DFT results

1. FePt3Ni12 (P4/mmm): v2-sregTM density of states N(E) averaged over approximately EF ± 0.4 eV 1.120 states/eV per atom, spin polarisation near the Fermi level -59.21 %, largest atomic spin magnetic moment 2.920 μB
2. NbV2Se4Te2 (P3m1, trigonal), lattice fixed to that of NbMo2Se4Te2: TM magnetization M 0.12 Bohr magnetons per atom
3. TiSSe, sheet, +2% uniaxial strain in its plane, at right angles to a shortest lattice vector: SevenNet-l3i5 (machine-learned potential) ΔE vs. the undeformed cell 2.399 meV atom⁻¹, uniaxial stress (tension positive) 1.096 N/m
4. HfO2 (P42/nmc), -1.6% uniaxial strain along [110]: DFT (PBEsol) calculated minimum direct band gap 4.576 eV [measured: unstrained HfO2 (monoclinic, P21/c): smallest direct gap 5.61 eV (powder, 300 K, diffuse reflectance)]
5. Rb2BaSn2Se4 (C2/m, monoclinic): SG4 CBM effective mass 0.32 m0
6. K2HgSnS4 (C2, monoclinic): MACE-MPA-0 (machine-learned potential) heat of formation -0.74 eV per atom
7. Sc2Co3Ir3B4 (P6/mmm, hexagonal), +1.12% [1-100]/[0001] shear strain: DFT (PBEsol) density of states N(E) averaged over approximately EF ± 0.4 eV 0.547 states/eV per atom, largest atomic spin magnetic moment 0.000 μB, ΔE vs. the undeformed cell 0.609 meV atom⁻¹, shear stress σs 1.522 GPa
8. Pt8Al (I4/mmm, tetragonal): hybrid DFT (HSE06) density of states N(E) averaged over approximately EF ± 0.2 eV 0.648 states/eV per atom
9. CuNi2AuIn2 (Cmmm, orthorhombic), uniaxial strain ε = +3% along [001]: DFT (r2SCAN) lattice constant a 5.263 angstrom, unit-cell parameter b 8.761 angstrom, c-axis lattice parameter 4.513 angstrom, density ρ 9.696 g/cm^3, average nearest-neighbor distance 2.598 angstrom, shortest bond length from Au to its first coordination sphere 2.555 angstrom
10. Li2SiWO6 (R3, rhombohedral): PBE0+SOC (remark: without LO-TO splitting) highest phonon wavenumber at q = 0 (without LO–TO splitting) 872 1/cm
11. ordered YAs0.75P0.25 (Pm-3m, cubic): DFT (PBEsol) heat of formation -1.61 eV per atom
12. ZnAl4As4S (R3m): DFT (PBEsol) (remark: without LO-TO splitting) highest phonon wavenumber at q = 0 (without LO–TO splitting) 442 1/cm
13. PtNb2S4Se2 (C2/m, monoclinic): r²SCAN+D3(BJ) shortest bond length from S to its first coordination sphere 2.322 angstrom, first-shell S bond distance (max.) 2.602 angstrom
14. TiMnPd6 (P4/mmm, tetragonal): hybrid DFT (HSE06) (remark: doubtful: it includes the strain energy of another functional's geometry) heat of formation -0.66 eV per atom
15. ZrTi2Pt2NiGe3 (P1), P1 order with 56% unlike pairs: PET-OMat-S+D3(BJ) (machine-learned potential) average volume per atom 17.1 Å³ per atom
16. KTiF2Cl2 (P4/mmm, tetragonal): MACE-MPA-0 (machine-learned potential) lowest optical phonon frequency at Γ (imaginary shown as negative) 57.14 1/cm